Simulation summary

According to optB88-vdW, rock salt HfC (space group Fm-3m) has a Poisson's ratio (Voigt–Reuss–Hill average) of 0.196, an isotropic aggregate VP of 6.245 km/s, a transverse wave speed cT in a polycrystalline solid of 3.842 km/s and a θD from elastic constants of 543.1 K. As measured, it has a Poisson's ratio of 0.18 (cubic) and a Debye temperature of 461 K (NaCl type, 298 K, diffraction, X-ray Debye-Waller factors).
At the GFN1-xTB (tight binding) level, rock salt VN (space group Fm-3m) shows a Poisson's ratio (Voigt–Reuss–Hill average) of 0.370, an isotropic aggregate VP of 5.823 km/s, a transverse wave speed cT in a polycrystalline solid of 2.645 km/s and a θD from elastic constants of 438.3 K. Experimentally, it has a Debye temperature of 420 K (B1, calorimetric, computed per mole of metal atoms, not per mole of all atoms, low-temperature specific heat). Experimentally, VN (Fm-3m) has a Poisson's ratio of 0.256 (film, VRH average of measured elastic constants).
At the r2SCAN+D4 level, GaAs shows a Poisson's ratio (Voigt–Reuss–Hill average) of 0.241, an empirically predicted hardness HV of 7.126 GPa, an isotropic aggregate VP of 5.086 km/s, a transverse wave speed cT in a polycrystalline solid of 2.972 km/s and a θD from elastic constants of 347.7 K. In the lab, it shows a Poisson's ratio of 0.244 (isotropic average of measured elastic constants), a Knoop hardness of 7.35 GPa (Knoop microindentation), a longitudinal speed of sound of 5.2 km/s (293 K), a transverse speed of sound of 3.35 km/s (single crystal, 300 K, piezoelectrically active shear mode) and a Debye temperature of 346 K (zincblende, from elastic constants).
According to DFT-PBEsol, ScGaO3 (space group Pm-3m) has a Poisson's ratio (Voigt–Reuss–Hill average) of 0.429.
At the PBE+D3(BJ) level, Sb (space group Pm-3m) (at 1 GPa) shows a Poisson's ratio (Voigt–Reuss–Hill average) of 0.329. Measurements on Sb (R-3m) at ambient pressure find a Poisson's ratio of 0.251.
At the DFT (LDA) level, AlSb (space group F-43m) shows a Poisson's ratio (Voigt–Reuss–Hill average) of 0.274, an empirically predicted hardness HV of 4.557 GPa, an isotropic aggregate VP of 4.726 km/s, a transverse wave speed cT in a polycrystalline solid of 2.636 km/s and a θD from elastic constants of 286.3 K. In the lab, AlSb (F-43m) shows a Poisson's ratio of 0.33 (zincblende), a Knoop hardness of 4 GPa, a longitudinal speed of sound of 4.91 km/s, a transverse speed of sound of 2.84 km/s and a Debye temperature of 292 K (zincblende, 300 K).
According to DFT-PBE, rock-salt CdS (space group Fm-3m) has a Poisson's ratio (Voigt–Reuss–Hill average) of 0.298, an isotropic aggregate VP of 4.517 km/s, a transverse wave speed cT in a polycrystalline solid of 2.422 km/s and a θD from elastic constants of 292.8 K. In the lab, CdS (P63mc) shows a Poisson's ratio of 0.38 and a longitudinal speed of sound of 4.5 km/s (300 K). In the lab, CdS (hexagonal, P63mc) shows a Debye temperature of 215 K. In the lab, CdS (hexagonal, class 6mm, P63mc) shows a transverse speed of sound of 1800 m/s (piezoelectrically stiffened shear mode v4D).
At the PBEsol+D3(BJ) level, GaSb shows a Poisson's ratio (Voigt–Reuss–Hill average) of 0.266, an empirically predicted hardness HV of 4.839 GPa, an isotropic aggregate VP of 4.179 km/s, a transverse wave speed cT in a polycrystalline solid of 2.361 km/s and a θD from elastic constants of 258.5 K. As measured, it has a Poisson's ratio of 0.248 (isotropic average of measured elastic constants), a hardness of 450 kgf/mm² (zincblende), a longitudinal speed of sound of 4.3 km/s, a transverse speed of sound of 2.52 km/s and a Debye temperature of 266 K (zincblende, 300 K).
According to MACE-MPA-0 (machine-learned potential), galena (PbS) (space group Fm-3m) (input structure in space group R3m) has a Poisson's ratio (Voigt–Reuss–Hill average) of 0.284, an isotropic aggregate VP of 3.387 km/s, a transverse wave speed cT in a polycrystalline solid of 1.861 km/s and a θD from elastic constants of 205.2 K. In the lab, it shows a Poisson's ratio of 0.27 (cubic, polycrystal, 293 K), a longitudinal speed of sound of 3.75 km/s (298 K), a transverse speed of sound of 1910 m/s (NaCl type) and a Debye temperature of 228 K.
According to DFT-r2SCAN, ordered Si0.875Ge0.125 (space group P-43m) has a Poisson's ratio (Voigt–Reuss–Hill average) of 0.210, an empirically predicted hardness HV of 10.25 GPa, an isotropic aggregate VP of 8.215 km/s, a transverse wave speed cT in a polycrystalline solid of 4.979 km/s and a θD from elastic constants of 599.5 K.
At the DFT-r2SCAN level, MgAg (space group Pm-3m) (lattice parameters set to YAg values) (remark: doubtful) shows a Poisson's ratio (Voigt–Reuss–Hill average) of 0.134 and a transverse wave speed cT in a polycrystalline solid of 1.594 km/s.
At the DFT-PBEsol level, ordered Sr0.5Ca0.5SnO3 (space group Fm-3m) shows a Poisson's ratio (Voigt–Reuss–Hill average) of 0.260, an isotropic aggregate VP of 6.974 km/s, a transverse wave speed cT in a polycrystalline solid of 3.975 km/s and a θD from elastic constants of 556.8 K.